DFT (PBE) run on tetragonal FeTlCl4 [I41/a, #88] finished: largest atomic moment = 3.62 μB, magnetisation = 0.00 T, lead of parallel spins over the best other order = -7 meV per magnetic atom
DFT (r2SCAN) run on orthorhombic AgF2 [Pna21, #33] finished: largest atomic moment = 0.48 μB, magnetisation = 0.00 T, lead of parallel spins over the best other order = -72 meV per magnetic atom [lab value: AgF2 (Pbca): ordered moment = 0.7 μB (for Ag)]